trigonal GaInNSb (P3m1, No. 156)
functional: SevenNet-0 (machine-learned potential)
remark: doubtful: it relaxed to a cell whose proportions differ from the given one's by over 8%
volume: 20.9 Å³/atom

trigonal Cu2GeO4Sr (P3221, No. 154)
functional: MACE-MPA-0+D3(BJ) (machine-learned potential)
bulk modulus: 75 GPa

Ta5Ru (C2/m)
functional: DFT (PBEsol)
density of states within about 0.2 eV of the Fermi level: 0.677 states/eV per atom

L12 HfPt3 (Pm-3m, No. 221)
functional: HSE06 hybrid DFT
volume: 16.0 Å³/atom
experimental value: HfPt3 (P63/mmc): volume = 15.83 Å³/atom (diffraction)

tetragonal CdPb4Te5 (I4/mmm, No. 139)
functional: MACE-MPA-0 (machine-learned potential)
volume: 34.2 Å³/atom

monoclinic Ni8PdPt2 (C2/m, No. 12)
functional: r2SCAN meta-GGA
density of states within about 0.4 eV of the Fermi level: 1.103 states/eV per atom
spin polarisation near the Fermi level: -72.87 %
largest spin moment on one atom: 0.903 μB

In4BaAs2 (R-3m)
functional: DFT (PBEsol)
density of states within about 0.2 eV of the Fermi level: 0.464 states/eV per atom

orthorhombic CuI4Li3 (Amm2, No. 38)
functional: PET-OMat-S (machine-learned potential)
energy of formation: -1.06 eV/atom

2H-MoTe2 (P63/mmc), -0.75% biaxial strain in the (11-20) plane
functional: PBEsol+DMFT
largest lasting moment of a d shell in the paramagnet: 0.000 μB
largest instantaneous moment of a d shell: 1.783 μB

monoclinic AlCu5 (P2/m, No. 10)
functional: HSE06 hybrid DFT
volume: 12.4 Å³/atom

tetragonal PPd2SnSr (I4mm, No. 107), -1.2% biaxial strain parallel to (001)
functional: r2SCAN meta-GGA
strain normal to the (001) plane: 1.464 %

orthorhombic ordered Zr0.75Hf0.25O2 (Pmm2, No. 25), [100]–[010] shear strain: +1.5%
functional: r2SCAN meta-GGA
computed band gap: 4.67 eV

monoclinic C2Cr3N2Nb (C2/m, No. 12)
functional: PET-OMat-S (machine-learned potential)
bulk modulus: 266 GPa

rhombohedral COTe (R3m, No. 160), 1 GPa
functional: optB88-vdW
lowest optical phonon at the zone centre (negative if imaginary): 110.8 cm⁻¹

triclinic AuCuIn2Pd6 (P-1, No. 2), -0.8% biaxial strain parallel to (001)
functional: HSEsol+SOC
density of states within about 0.4 eV of the Fermi level: 0.278 states/eV per atom

trigonal S4Se4TiW3 (P3m1, No. 156)
functional: MACE-MPA-0 (machine-learned potential)
remark: doubtful: it includes the strain energy of another functional's geometry
energy of formation: -0.75 eV/atom